First-principles data

Compound; Symmetry; Theory; Remark; Result; measured
MnSrOSe; P2₁/m, no. 11; DFT (r2SCAN); -; "gap slope with pressure 7.7 meV/GPa; calculated gap slope with log volume -0.32 eV; calculated least direct gap slope with log volume -0.32 eV; log moment slope with log volume 0.18; hydrostatic bulk modulus 41.0 GPa"; -
Tl₂Mn(H₂P₂O₇)₂·2H₂O; P-1, no. 2; r²SCAN+U; -; "gap slope with pressure 16.7 meV/GPa; calculated gap slope with log volume -0.36 eV; calculated least direct gap slope with log volume -0.41 eV; log moment slope with log volume 0.00; hydrostatic bulk modulus 21.7 GPa"; -
V₂BaF₁₂; C2, no. 5; r²SCAN+rVV10; -; "gap slope with pressure -8.8 meV/GPa; calculated gap slope with log volume 0.19 eV; calculated least direct gap slope with log volume 0.19 eV; hydrostatic bulk modulus 22.1 GPa"; -
CuSbF5; C2/c; r²SCAN+rVV10; -; "gap slope with pressure -9.6 meV/GPa; calculated gap slope with log volume 0.31 eV; calculated least direct gap slope with log volume 0.02 eV; log moment slope with log volume -0.02; hydrostatic bulk modulus 32.4 GPa"; -
Pd(O2)F2; P-1; r²SCAN+rVV10; -; "gap slope with pressure -14.3 meV/GPa; calculated gap slope with log volume 0.47 eV; calculated least direct gap slope with log volume 0.08 eV; hydrostatic bulk modulus 32.7 GPa"; -
palladium diarsenide; C2/c, no. 15; DFT (r2SCAN); -; "gap slope with pressure -0.4 meV/GPa; calculated gap slope with log volume 0.03 eV; calculated least direct gap slope with log volume -0.23 eV; hydrostatic bulk modulus 72.1 GPa"; -
Ba4BiAsO; Cmcm; r²SCAN+rVV10; -; "gap slope with pressure -39.8 meV/GPa; calculated gap slope with log volume 1.54 eV; calculated least direct gap slope with log volume 1.67 eV; hydrostatic bulk modulus 38.7 GPa"; -
Sr₆Si₂NF; Fm-3m, no. 225; r²SCAN+rVV10; -; "gap slope with pressure -36.7 meV/GPa; calculated gap slope with log volume 1.68 eV; calculated least direct gap slope with log volume 1.68 eV; hydrostatic bulk modulus 45.8 GPa"; -
Re₂KO₄F₇; P2/c, no. 13; r²SCAN+rVV10; -; "gap slope with pressure -33.3 meV/GPa; calculated gap slope with log volume 0.73 eV; calculated least direct gap slope with log volume 0.73 eV; hydrostatic bulk modulus 21.8 GPa"; -
SrCa₄P₃O₁₂F; P6₃, no. 173; DFT (r2SCAN); -; "gap slope with pressure 65.8 meV/GPa; calculated gap slope with log volume -6.11 eV; calculated least direct gap slope with log volume -6.13 eV; hydrostatic bulk modulus 92.9 GPa"; -
lithium terbium tetraphosphate; C2/c, no. 15; DFT (r2SCAN); 4f levels left out; "gap slope with pressure 60.1 meV/GPa; calculated gap slope with log volume -3.60 eV; calculated least direct gap slope with log volume -3.64 eV; hydrostatic bulk modulus 59.9 GPa"; -
CuSb2Xe4F20; I-4; r²SCAN+rVV10; -; "gap slope with pressure -21.0 meV/GPa; calculated gap slope with log volume 0.34 eV; calculated least direct gap slope with log volume 0.36 eV; hydrostatic bulk modulus 16.3 GPa"; -
MoCoBa₂O₆; Fm-3m, no. 225; r²SCAN+U; -; "gap slope with pressure -25.6 meV/GPa; calculated gap slope with log volume 3.58 eV; calculated least direct gap slope with log volume 3.09 eV; log moment slope with log volume -0.03; hydrostatic bulk modulus 140 GPa"; -
bixbyite-type chromium(III) oxide; -; r²SCAN+U; -; "gap slope with pressure 4.0 meV/GPa; calculated gap slope with log volume -0.88 eV; calculated least direct gap slope with log volume -1.22 eV; log moment slope with log volume 0.17; hydrostatic bulk modulus 219 GPa"; Cr2O3 (α-Al2O3 type (trigonal), R-3c): bulk modulus 233.9 GPa (single crystal, 293 K, adiabatic, Hill average, ultrasonic pulse)
LiAcC₂O₆; C2/c, no. 15; DFT (r2SCAN); -; "gap slope with pressure 22.1 meV/GPa; calculated gap slope with log volume -1.96 eV; calculated least direct gap slope with log volume -1.53 eV; hydrostatic bulk modulus 88.7 GPa"; -
SrS3O10; P21/c; DFT (r2SCAN); -; "gap slope with pressure 73.4 meV/GPa; calculated gap slope with log volume -1.76 eV; calculated least direct gap slope with log volume -1.68 eV; hydrostatic bulk modulus 24.0 GPa"; -
calcium metaniobate; Pbam, no. 55; DFT (r2SCAN); -; "gap slope with pressure 5.3 meV/GPa; calculated gap slope with log volume -0.61 eV; calculated least direct gap slope with log volume 0.98 eV; hydrostatic bulk modulus 115 GPa"; -
Ti₆Sr₂O₁₁N₂; Cm, no. 8; DFT (r2SCAN); -; "gap slope with pressure -2.7 meV/GPa; calculated gap slope with log volume 0.37 eV; calculated least direct gap slope with log volume 0.21 eV; hydrostatic bulk modulus 138 GPa"; -
Tm(NO3)3; P21/c; r²SCAN+rVV10; 4f levels left out; "gap slope with pressure 6.4 meV/GPa; calculated gap slope with log volume -0.17 eV; calculated least direct gap slope with log volume -0.17 eV; hydrostatic bulk modulus 26.5 GPa"; -
BiTeSe; C2/m; r²SCAN+rVV10; -; "gap slope with pressure -325 meV/GPa; calculated gap slope with log volume 7.84 eV; calculated least direct gap slope with log volume 7.99 eV; hydrostatic bulk modulus 24.1 GPa"; -
KHSiO3; Cmce; DFT (r2SCAN); -; "gap slope with pressure 98.4 meV/GPa; calculated gap slope with log volume -4.57 eV; calculated least direct gap slope with log volume -4.07 eV; hydrostatic bulk modulus 46.4 GPa"; -
Dy₂Te₅O₁₃; P-1, no. 2; r²SCAN+rVV10; 4f levels left out; "gap slope with pressure -25.7 meV/GPa; calculated gap slope with log volume 1.19 eV; calculated least direct gap slope with log volume -0.16 eV; hydrostatic bulk modulus 46.4 GPa"; -
vanadium dioxide; Pca2₁, no. 29; r²SCAN+U; -; "gap slope with pressure -10.0 meV/GPa; calculated gap slope with log volume 2.34 eV; calculated least direct gap slope with log volume 2.52 eV; log moment slope with log volume 0.56; hydrostatic bulk modulus 234 GPa"; VO2 (monoclinic M1, P21/c): bulk modulus 194 GPa (single crystal, 300 K, single-crystal XRD equation of state)
MoWSe₄; P-3m1, no. 164; r²SCAN+rVV10; -; "gap slope with pressure -83.1 meV/GPa; calculated gap slope with log volume 3.24 eV; calculated least direct gap slope with log volume -1.05 eV; hydrostatic bulk modulus 39.0 GPa"; -
hafnium disulfide; R-3m, no. 166; r²SCAN+rVV10; -; "gap slope with pressure -164 meV/GPa; calculated gap slope with log volume 4.73 eV; calculated least direct gap slope with log volume 1.89 eV; hydrostatic bulk modulus 28.8 GPa"; HfS2 (P-3m1): bulk modulus 31.9 GPa
MnSb₂Se₄; C2/m, no. 12; r²SCAN+rVV10; -; "gap slope with pressure -66.3 meV/GPa; calculated gap slope with log volume 1.67 eV; calculated least direct gap slope with log volume 0.35 eV; log moment slope with log volume 0.04; hydrostatic bulk modulus 25.2 GPa"; -
rhombohedral Ca3SiO5; R3m; DFT (r2SCAN); -; "gap slope with pressure 20.7 meV/GPa; calculated gap slope with log volume -2.21 eV; calculated least direct gap slope with log volume -2.21 eV; hydrostatic bulk modulus 107 GPa"; -
CoSr₂O₂Br₂; I4/mmm, no. 139; r²SCAN+U+rVV10; -; "gap slope with pressure -10.3 meV/GPa; calculated gap slope with log volume 0.40 eV; calculated least direct gap slope with log volume 0.34 eV; log moment slope with log volume 0.02; hydrostatic bulk modulus 39.0 GPa"; -
Zr₃Tl₂OF₁₂; R-3m, no. 166; DFT (r2SCAN); -; "gap slope with pressure -18.6 meV/GPa; calculated gap slope with log volume 1.15 eV; calculated least direct gap slope with log volume 1.32 eV; hydrostatic bulk modulus 61.8 GPa"; -
cesium ruthenate; Pnma, no. 62; DFT (r2SCAN); -; "gap slope with pressure -8.5 meV/GPa; calculated gap slope with log volume 0.19 eV; calculated least direct gap slope with log volume 0.17 eV; log moment slope with log volume 0.03; hydrostatic bulk modulus 22.9 GPa"; -
LuN; Fm-3m; DFT (r2SCAN); -; "gap slope with pressure -21.2 meV/GPa; calculated gap slope with log volume 3.95 eV; calculated least direct gap slope with log volume 4.17 eV; hydrostatic bulk modulus 186 GPa"; -
NiCu₂Ba₂F₁₂; P-1, no. 2; r²SCAN+U; -; "gap slope with pressure -31.1 meV/GPa; calculated gap slope with log volume 1.85 eV; calculated least direct gap slope with log volume 1.73 eV; log moment slope with log volume 0.14; hydrostatic bulk modulus 59.3 GPa"; -